First-principles data

With DFT-HSE06, we obtain for In₅GaP₂Sb₄ in #8 an enthalpy of formation of -0.23 eV/atom.

Calculations on ZrNb₃C₂P₂ in #156 with DFT-PBEsol yield a density of states N(E) averaged over approximately E_F ± 0.2 eV of 0.247 states/eV per atom, an arithmetic mean of the Voigt and Reuss shear moduli of 147.2 GPa, a Young's modulus E in the Hill approximation of 363.3 GPa, an elastic stiffness constant C11 of 374.5 GPa, an elastic stiffness constant C12 of 121.5 GPa and an elastic stiffness constant C13 of 165.3 GPa.

With DFT-PBEsol, we obtain for Ti₄LiCu in #65 an enthalpy of formation of 0.03 eV/atom.

With DFT-r2SCAN, we obtain for MgTl2SiTe4 in I-42m (-3% uniaxial strain along [100]) a calculated minimum direct band gap of 1.021 eV.

With DFT-PBEsol, we obtain for MnZnSi in I4/mmm a lowest zone-center optical phonon frequency (negative if imaginary) of 79.71 cm^-1.

Calculations on trigonal AgC₂N₃ (shear strain of +4.5% between the [0001] and [112̄0] directions) with HSE06+BSE yield a binding energy of the lowest zero-momentum exciton of 0.586 eV and a RI at 589 nm (incl. excitons) of 2.106.

Calculations on Mg₃P₂ in #164 with WC yield a hole eff. mass (directional harmonic avg.) of 0.298 m₀.

With DFT-HSE06, we obtain for TaTiRu₁₀ in #44 an average volume per atom of 13.8 Å³ per atom.

Calculations on Ta3Tl in P4/mmm (at 1.5 GPa) with DFT-HSE06 yield a density of states N(E) averaged over approximately E_F ± 0.2 eV of 0.384 states/eV per atom and a mean magnitude of the group velocity on the Fermi surface of 4.317 10⁵ m/s.

With HSE06+BSE, we obtain for LuAsO₄ in #88 (remark: doubtful) a binding energy of the lowest zero-momentum exciton of 0.631 eV, a lowest optically allowed excitonic transition energy of 5.229 eV and a RI at 589 nm (incl. excitons) of 1.968.

With DFT-HSE06, we obtain for ordered Sr₂As₀.₅P₀.₅ in #63 an average volume per atom of 32.1 Å³ per atom.

With DFT-r2SCAN, we obtain for MoCo4 in I4/m an average volume per atom of 11.6 Å³ per atom.

With r2SCAN+SOC, we obtain for ordered Hf₀.₂₅Ti₀.₇₅N in #47 an average volume per atom of 10.1 Å³ per atom.

With PBEsol+DMFT, we obtain for SrRh2As2 in I4/mmm a calculated energy gap of 0.00 eV.

With DFT-PBEsol, we obtain for NaRhSe₂ in #160 (remark: without LO-TO splitting) a highest Γ-point phonon frequency of 240 cm^-1.

Calculations on MnCo₂Ga₃ in #123 (biaxial ε_∥ = -1.2%, (110) plane) with DFT-r2SCAN (remark: without LO-TO splitting) yield a highest Γ-point phonon frequency of 260 cm^-1.

With HSE06+D3(BJ), we obtain for ordered In₂S₀.₅Se₀.₅Te₂ in #6 a calculated energy gap of 0.25 eV.

Calculations on ZrO2 in Pca21 (+0.5% biaxial strain in the (010) plane) with DFT-HSE06 yield a calculated minimum direct band gap of 5.607 eV. As measured, unstrained ZrO2 (monoclinic, P21/c) has a smallest direct gap of 5.3 eV (electron energy loss spectroscopy).

With DFT-r2SCAN, we obtain for MgTiZr2C in P4/mmm an intrinsic resistivity at 300 K of 37.1 uOhm cm.

Calculations on ordered In₀.₅Ga₀.₅N in #122 with DFT-r2SCAN yield a unit-cell parameter a of 4.777 Å, a c-axis length of 9.380 Å, a volumetric mass density of 6.596 g/cm^3 and an average nearest-neighbor distance ⟨d_NN⟩ of 2.011 Å.

With SevenNet-l3i5 (machine-learned potential), we obtain for ordered Ba₀.₅Ca₀.₅PtO₃ in #38 an enthalpy of formation of -1.45 eV/atom.

Calculations on ordered Mg₀.₅Hg₀.₅S in #166 (biaxial ε_∥ = -0.5%, (0001) plane) with DFT-PBEsol yield an E(ε) − E(0) of 0.262 meV/atom and a mean in-plane stress σ_∥ (positive = tensile) of -0.355 GPa.

With r2SCAN+SOC, we obtain for Ti2C in P-3m1 (remark: doubtful) a mean magnitude of the group velocity on the Fermi surface of 2.681 10⁵ m/s.

With SevenNet-0 (machine-learned potential), we obtain for D022 MoNi₃ in #139 (remark: without LO-TO splitting) a highest Γ-point phonon frequency of 239 cm^-1.